{"compound": "rhombohedral KZrS₂", "space_group": "R3̄m", "method": "DFT-r2SCAN", "enthalpy of formation [eV per atom]": -1.76}
{"compound": "rhombohedral MgNi₄O₈", "space_group": "R3̄m", "method": "r2SCAN+U", "enthalpy of formation [eV per atom]": -1.19}
{"compound": "orthorhombic Mg₂GeSiN₄", "space_group": "Pmn2₁", "method": "DFT-r2SCAN", "enthalpy of formation [eV per atom]": -1.00}
{"compound": "trigonal MoNiP₈", "space_group": "P3̄1c", "method": "DFT-r2SCAN", "enthalpy of formation [eV per atom]": -0.31}
{"compound": "LiMgAsO4", "space_group": "Pnma", "method": "DFT-r2SCAN", "enthalpy of formation [eV per atom]": -2.18}
{"compound": "epsilon-Ti₂N", "space_group": "P4₂/mnm", "method": "DFT-r2SCAN", "enthalpy of formation [eV per atom]": -1.46, "experimental value": "formation enthalpy = -397.4 kJ/mol (handbook value quoted as experimental)"}
{"compound": "rhombohedral SrMg₃(CO₃)₄", "space_group": "R32", "method": "DFT-r2SCAN", "enthalpy of formation [eV per atom]": -2.26}
{"compound": "trigonal SrMgCoF₆", "space_group": "P3̄1c", "method": "r2SCAN+U", "enthalpy of formation [eV per atom]": -3.46}
{"compound": "pyrochlore Yb₂Ti₂O₇", "method": "DFT-r2SCAN", "enthalpy of formation [eV per atom]": -3.44}
{"compound": "monoclinic ordered SrSe₀.₂S₀.₈", "space_group": "C2/m", "method": "r2SCAN+rVV10", "enthalpy of formation [eV per atom]": -2.46}
{"compound": "monoclinic CaLaCrMoO₆", "space_group": "Pc", "method": "r2SCAN+U", "enthalpy of formation [eV per atom]": -2.90}
{"compound": "Co2FeGa", "space_group": "P4/mmm", "method": "DFT-r2SCAN", "enthalpy of formation [eV per atom]": -0.20, "experimental value": "Co2FeGa (Fm-3m): formation enthalpy = -103.2 kJ/mol (powder, 298 K, high-temperature direct synthesis calorimetry)"}
{"compound": "orthorhombic LiGdO₂", "space_group": "Pnma", "method": "DFT-r2SCAN", "enthalpy of formation [eV per atom]": -3.07}
{"compound": "hauerite (MnS₂)", "space_group": "Pa3̄", "method": "DFT-r2SCAN", "enthalpy of formation [eV per atom]": -0.72, "experimental value": "formation enthalpy = -53.5 kcal/mol (298 K)"}
{"compound": "cubic SnF₃", "space_group": "Fm3̄m", "method": "DFT-r2SCAN", "enthalpy of formation [eV per atom]": -2.57}
{"compound": "monoclinic OsSbS", "space_group": "P2₁/c", "method": "DFT-r2SCAN", "enthalpy of formation [eV per atom]": -0.34}